Sn4S4Te3Se (P3m1), sheet, 2 layers
functional: PBE+D3(BJ)
theoretical band gap: 0.0 eV

Bi1 In1 S3 (Cm)
functional: r2SCAN+D3(BJ)
theoretical band gap: 1.5 eV
measured: Bi1 In1 S3 (Pnma): band gap = 1.3 eV (film, 500 nm, optical absorption)

CsPbCl2Br (P4/mmm)
functional: HSE06@PBE
theoretical band gap: 2.2 eV
measured: CsPbCl2Br (alloy, Pnma): band gap = 2.88 eV

Ta, (111) film, about 10 Å thick, with Au for the outermost Ta
functional: PBEsol
theoretical band gap: 0.0 eV

In2AlGaSe2Te2, sheet
functional: PBE0@PBE
theoretical band gap: 1.8 eV

KScHf2O6 (Pmm2)
functional: HSE06
theoretical band gap: 5.2 eV

O4 Si1 Sn1(100) slab (P-42_1m), t_film = 11.3 Å
functional: r2SCAN
theoretical band gap: 2.8 eV

Ba1 Ca2 Nb4 O12 Sr1 (I4mm)
functional: r2SCAN
theoretical band gap: 0.0 eV

Al1 Ga1 N2 (P3m1)
functional: RPBE
theoretical band gap: 2.7 eV

ZnSiN2 (zinc silicon nitride) (P3m1), (11-20) facet, t_film = 9.1 Å
functional: HSE06@PBE
theoretical band gap: 2.5 eV

C2 Hf1 Si1(11-20) slab (P3m1), t_film = 6.7 Å
functional: HSE06@PBE
theoretical band gap: 2.0 eV

β-trisilicon tetranitride (P6_3/m)
functional: GLLB-SC
theoretical band gap: 7.3 eV
measured: Si3N4 (amorphous): band gap = 5.0 eV (stoichiometric)

Mo1 Si4 W1(010) slab (Cmmm), t_film = 11.7 Å
functional: vdW-DF-cx
theoretical band gap: 0.0 eV

4H-carborundum
functional: PBE0@PBE
theoretical band gap: 3.8 eV
measured: band gap = 3.23 eV (4H, approximate)

titania(B), (100) facet, t_film = 17.3 Å
functional: LDA
theoretical band gap: 2.8 eV
measured: TiO2 (TiO2 (B), C2/m): band gap = 3.0 eV (n-type)

Mg4Ag5Cd (P4/mmm), (110) surface, 9.5 Å film
functional: r2SCAN+rVV10
theoretical band gap: 0.0 eV

Ge3As4 (P-43m)
functional: r2SCAN
theoretical band gap: 0.4 eV

Al1 In2 Sb3(11-20) slab (P3m1), t_film = 4.5 Å
functional: HSE06@PBE
theoretical band gap: 1.7 eV

Lu1 Mg2 Y3 (C2)
functional: r2SCAN+rVV10
theoretical band gap: 0.0 eV

AuSn2Sb2 (Aea2), (100) surface, 13.1 Å film
functional: r2SCAN+SOC
theoretical band gap: 0.0 eV

alpha-cristobalite-like CO2 (P41212)
functional: HSE06
theoretical band gap: 8.9 eV

matlockite-type BaFI(100) slab, t_film = 11.5 Å
functional: HSE06@PBE
theoretical band gap: 4.5 eV

Mg5S3Se2 (R3m), (11-20) surface, 8.2 Å film
functional: HSE06
theoretical band gap: 4.0 eV

SnSiGe2 (P3m1)
functional: LDA
theoretical band gap: 0.0 eV

B2 N1 P1(11-20) slab (R3m), t_film = 7.3 Å
functional: HSE06
theoretical band gap: 1.1 eV

GeSiO4 (P-421m), (100) surface, 8.5 Å film
functional: PBE0@PBE
theoretical band gap: 5.8 eV

S4 Sn1 Zr1, (110)-oriented film, roughly 8 Å in thickness, a {100} face of the cubic parent, outermost sulfur substituted with selenium
functional: HSE06@PBE
theoretical band gap: 1.7 eV

Al2 Ga1 O6 Y1 (R3)
functional: HSE06@PBE
theoretical band gap: 6.1 eV

N5 Sc4 Y1 (I4/mmm)
functional: PW91
theoretical band gap: 0.0 eV

β-cristobalite silicon dioxide(110) slab (I-42d), t_film = 8.9 Å
functional: PBE0@PBE
theoretical band gap: 6.3 eV
measured: bulk SiO2 (hexagonal, P3121): band gap = 8.9 eV (direct)

Al1 B1 N2(11-20) slab (P3m1), t_film = 8.6 Å
functional: HSE06@PBE
theoretical band gap: 3.9 eV

Ca3 Pb12 Sr1 (Im-3m)
functional: PBEsol
theoretical band gap: 0.0 eV